DFT results

Task: estimate the Boltzmann equation in PET-MAD, on a structure that the potential relaxed and DFT didn't result for Pd2SeI2 (P4_12_12, No. 92) (temperature: 300).
Answer: off-diagonal share of the lattice thermal conductivity at 300 K in an MLIP-based BTE calculation 25.05 %, MLIP-BTE ratio of four-phonon to total scattering for heat-conducting modes at T = 300 K 19.3 %, cutoff MFP giving half of the total lattice thermal conductivity at 300 K by the BTE with a machine-learned force field 2.9 nm, κ_L along a at 300 K (MLIP, BTE) 0.52 W/(m·K), lattice thermal conductivity along the b axis at 300 K from the Boltzmann transport equation with a machine-learning potential 0.52 W/(m·K) and MLIP-based BTE lattice thermal conductivity along c at 300 K 0.43 W/(m·K)

Task: estimate the r2SCAN+U result for CoNiO3 (P-1, No. 2).
Answer: calculated energy band gap 1.00 eV

Q: What does r2SCAN meta-GGA give for SnInF6 (R-3, No. 148)?
A: The bulk elastic modulus is 8 GPa.

Q: What does HSE06+D3 give for GeTe2O6 (P-3, No. 147)?
A: The mean atomic volume is 14.9 Å3/atom.
In experiments on GeTe2O6 (P21/c), the volume is 14.81 Å³/atom (293 K, diffraction).